compound & symmetry & functional & remark & result & experiment \\
\hline
CoAu2(CN)8·8H2O & P-1 & r2SCAN+rVV10 & - & volume 12 Å³ per atom & volume 12.53 Å³/atom (293 K, diffraction) \\
Sc2NiAl4Si2 & I4/mmm & r2SCAN & - & formation energy -0.6 eV per atom & - \\
CHf$_2$ & R$\bar{3}$m, #166 & r2SCAN & - & colour CIELAB (L*) 73; colour CIELAB (a*) 4; colour CIELAB (b*) 10; colour CIELAB (C*) 11 & - \\
H$_6$KMg$_2$Rb & P4/mmm, #123 & r2SCAN shifted to the HSE06 gap & - & onset of direct absorption at 1 per μm 5.54 eV; theoretical onset above band gap 2.16 eV; onset of direct absorption at 10 per μm 5.85 eV; direct absorption at 589 nm 0.00 per μm; efficiency of an ideal solar cell 0.5 μm thick by direct absorption 0.0 % & - \\
Mo$_4$V$_5$W & P4/mmm, #123 & r2SCAN & metallic, and in good metals electrons carry most of the heat & bulk over shear modulus 3.71; longitudinal sound speed 5.87 km/s; transverse sound speed 2.61 km/s; mean sound speed 2.95 km/s; Debye temperature 361 K; minimum lattice thermal conductivity 1.0 W/(m K) & - \\
Pd$_2$Sc$_2$Si & C2/c, #15 & r2SCAN & - & reflectance (450 nm) 42 %; reflectance (550 nm) 49 %; reflectance (633 nm) 56 %; reflectance (650 nm) 57 % & - \\
Br$_2$Cl$_4$TcTl$_2$ & I4/mmm, #139 & r2SCAN+rVV10 & - & electron density of states mass 2.6 m_e; effective density of conduction states at 300 K 1e+20 per cm³; distance to the next conduction band of its spin 0.03 eV; hole mass 2.2 m_e; hole density of states mass 4.3 m_e; effective density of valence states at 300 K 2.2e+20 per cm³ & - \\
B$_2$FeNi$_3$ & Fmm2, #42 & r2SCAN & - & log moment slope with log volume 0.99; hydrostatic bulk modulus 256 GPa & - \\
F$_6$GeRa & R$\bar{3}$, #148 & r2SCAN & - & field gradient Vzz (F) 13.4 ×10²¹ V/m²; field gradient's asymmetry (F) 0.22 & - \\
RbNa2Np3S8 & Cm & r2SCAN+rVV10 & - & volume 28 Å³ per atom & - \\
Cs2AgGdBr6 & Fm-3m & r2SCAN+rVV10 & - & highest NQR line (Br) 45.5 MHz & - \\
cubic B$_7$ClMn$_3$O$_{13}$ boracite & - & r2SCAN+U shifted to the HSE06 gap & - & refractive index at long wavelengths 1.73; electronic permittivity 2.98; refractive index at 589 nm 1.74; Abbe number 66; onset of direct absorption at 1 per μm 5.87 eV; theoretical onset above band gap 0.50 eV & B7ClMn3O13 (chambersite, orthorhombic, Pca21): refractive index 1.737 (at 589 nm) \\
Br$_2$Cl$_4$K$_2$Re & C2/m, #12 & r2SCAN+rVV10 shifted to the HSE06 gap & - & refractive index at 589 nm (along b) 1.93; refractive index at 589 nm (at 7° from c) 1.93; refractive index at 589 nm (nearly perpendicular to the bc plane) 2.03 & - \\
ScNiAl3 & Pnma & r2SCAN & - & resistivity times mean free path along worst axis 42.1 ×10⁻¹⁶ Ω m² & - \\
Co$_5$Ge & Cmmm, #65 & r2SCAN & - & log moment slope with log volume 0.62; hydrostatic bulk modulus 180 GPa & - \\
MgAuGa2 & Cmcm & r2SCAN & - & mean Bader charge (Mg) 1.60 e; mean Bader charge (Au) -1.73 e; mean Bader charge (Ga) 0.06 e & - \\